Simulation summary

Crystal & Symmetry & Case & Method & Remark & Result & lab value \\
\hline
TlSe-type InKS$_{2}$ & - & - & DFT-LDA & - & orientationally averaged effective hole mass (harmonic average) 0.983 m_e & - \\
AlBaMgPd & R3m & (11$\bar{2}$0) surface, film thickness 8.9 Å & mBEEF & - & E$_{vac}$ − E$_{F}$ 2.98 eV & - \\
BaBi$_{2}$Mg$_{2}$ & I4/mmm & (101) surface, film thickness 8.8 Å & HISS & - & theoretical lowest direct band-gap energy E$_{dir}$ 1.437 eV & - \\
CaPdSn & P31m & Ag incorporated on the Pd sublattice ($\mathrm{Ag_{Pd}}$) (next to 6 Ca and 3 Sn), 1 of 9 replaced & DFT (r2SCAN) & - & mean density of states in a window of roughly ±0.4 eV centred on E$_{F}$ 0.465 states/eV per atom & - \\
Ca$_{2}$HfIr$_{3}$ & P6$_{3}$/mmc & neutral Hf vacancy defect ($\mathrm{Vac_{Hf}}$), vs. pure elements, 36 atoms/cell & SevenNet-0 (machine-learned potential) & - & formation enthalpy 3.77 eV & - \\
GeRhZr$_{4}$ & I422 & (100) surface, film thickness 6.5 Å & DFT (PBEsol) & - & mean density of states in a window of roughly ±0.2 eV centred on E$_{F}$ 1.058 states/eV per atom & - \\
HfPdNiAl & P-3m1 & (10-10) surface, 10.8 Å film & DFT (r2SCAN) & - & mean density of states in a window of roughly ±0.2 eV centred on E$_{F}$ 0.562 states/eV per atom & - \\
La2PdAgGe2 & P-6m2 & neutral La vacancy, 24-atom cell & DFT (r2SCAN) & - & mean density of states in a window of roughly ±0.4 eV centred on E$_{F}$ 0.738 states/eV per atom & - \\
Bi$_{2}$La$_{3}$S & P$\bar{3}$m1 & (11$\bar{2}$0) surface, film thickness 6.7 Å & hybrid DFT (HSE06) & - & theoretical band gap 0.00 eV & - \\
Ti2TaNbC3 & R3m & neutral Nb interstitial, 28-atom cell & DFT (PBEsol) & doubtful: the cell, or its vacuum, may be too small for this result & mean density of states in a window of roughly ±0.4 eV centred on E$_{F}$ 0.406 states/eV per atom & - \\
OsRuP4 & P2/m & (110) surface, 10.1 Å film & HLE17 & - & E$_{vac}$ − E$_{F}$ 5.85 eV & - \\
InSiTe$_{3}$ & P$\bar{3}$1m & substitutional Au impurity at the Te site, substituted fraction x = 1/18 & BEEF-vdW & - & theoretical highest occupied to lowest unoccupied eigenvalue gap 0.000 eV & - \\
MnPtS$_{4}$ & P2/m & - & hybrid DFT (HSE06) & - & magnetization M 0.50 Bohr magnetons per atom & - \\
Au$_{2}$CoNi$_{3}$Pd & Imm2 & - & DFT (r2SCAN) & - & magnetization M 0.60 Bohr magnetons per atom & - \\
Au$_{6}$Pd$_{5}$ & C2/m & Cd incorporated on the Pd sublattice ($\mathrm{Cd_{Pd}}$) (next to 6 Au and 6 Pd), 1 of 15 replaced & PET-OMAD-S (machine-learned potential) & - & ΔE$_{sub}$ -0.83 eV & - \\
As$_{2}$Ga$_{5}$P$_{3}$ & Imm2 & neutral P vacancy defect ($\mathrm{Vac_{P}}$) (site 2 of 2), vs. pure elements, 50 atoms/cell & PBEsol+D3 & doubtful: it includes the strain energy of another functional's geometry & formation enthalpy 3.48 eV & - \\
I$_{4}$Na$_{2}$Pb & Cmmm & Sb incorporated on the Pb sublattice ($\mathrm{Sb_{Pb}}$), 1 of 4 replaced & DFT (r2SCAN) & - & total magnetic moment per cell 1 Bohr magnetons; largest on-site spin moment 0.538 Bohr magnetons & - \\
nickel orthovanadate & Cmce & Li incorporated on the vanadium sublattice ($\mathrm{Li_{V}}$), 1 of 4 replaced & r2SCAN+rVV10 & - & ΔE$_{sub}$ 7.29 eV & - \\
Ga6PSb5 & C2 & - & DFT (PBEsol) & - & bulk elastic modulus 56 GPa & - \\
HfS$_{8}$Zr$_{3}$ & P2/m & 2D sheet, N = 2 layers & DFT-LDA & - & orientationally averaged effective hole mass (harmonic average) 0.249 m_e & - \\
Pb$_{4}$S$_{3}$Se & Cmmm & - & DFT-LDA & - & theoretical maximum bandgap in the neighbourhood of the Fermi energy 0.213 eV; theoretical highest occupied to lowest unoccupied eigenvalue gap 0.213 eV & - \\
L12 Rh$_{3}$Ti & - & - & DFT (PBEsol) & - & cell volume per atom 13.7 Å³/atom & volume = 13.96 Å³/atom (diffraction) \\
Ag$_{3}$Ca$_{4}$Rh & R$\bar{3}$m & (10$\bar{1}$0) surface, film thickness 4.4 Å & DFT (r2SCAN) & doubtful & mean density of states in a window of roughly ±0.2 eV centred on E$_{F}$ 0.542 states/eV per atom & - \\
Ta2W2Mo & R-3m & (0001) surface, 13.7 Å film & DFT-LDA & - & theoretical band gap 0.00 eV & - \\
CoFe$_{4}$MnNi$_{2}$ & P2/m & neutral Mn-on-Co antisite ($\mathrm{Mn_{Co}}$), vs. pure elements, 32 atoms/cell & DFT (r2SCAN) & doubtful: it includes the strain energy of another functional's geometry & formation enthalpy 0.71 eV & - \\
Ca$_{2}$Cu$_{2}$Mg & P$\bar{3}$m1 & neutral N interstitial defect ($\mathrm{N_{i}}$), vs. pure elements, 30 atoms/cell & DFT-LDA & doubtful: it includes the strain energy of another functional's geometry & formation enthalpy -1.96 eV & - \\
Au$_{6}$CuInSn$_{8}$ & P$\bar{3}$m1 & neutral Cu self-interstitial ($\mathrm{Cu_{i}}$), 48 atoms per supercell & hybrid DFT (HSE06) & - & mean density of states in a window of roughly ±0.4 eV centred on E$_{F}$ 0.308 states/eV per atom & - \\
CrRh4 & I4/m & - & SevenNet-l3i5 (machine-learned potential) & - & bulk elastic modulus 272 GPa & - \\
Pt$_{5}$SSe$_{9}$ & P3m1 & neutral Se vacancy defect ($\mathrm{Vac_{Se}}$) (site 1 of 9), 45 atoms per supercell & DFT (r2SCAN) & - & mean density of states in a window of roughly ±0.4 eV centred on E$_{F}$ 0.227 states/eV per atom & - \\
HfMoCN & P31m & - & DFT-LDA & doubtful: it includes the strain energy of another functional's geometry & enthalpy of formation -0.73 eV/atom & - \\
LaSn & Cmcm & (001) surface, film thickness 13.2 Å & DFT (r2SCAN) & - & theoretical band gap 0.00 eV & - \\
BaAu3Si & I4mm & (100) surface, 7.0 Å film & hybrid DFT (HSE06) & - & mean density of states in a window of roughly ±0.2 eV centred on E$_{F}$ 0.322 states/eV per atom & - \\